{"compound": "Ba2 Pd1 Sr3", "space_group": "#12", "method": "PET-OMAD-S (machine-learned potential)", "mean atomic volume [A^3/atom]": 47.4}
{"compound": "BeO", "space_group": "P63/m", "system": "at 6 GPa", "experiment": "BeO (wurtzite, P63mc) at ambient pressure: band gap 10.6 eV", "method": "DD-r2SCANH", "calculated electronic band gap [eV]": 10.44}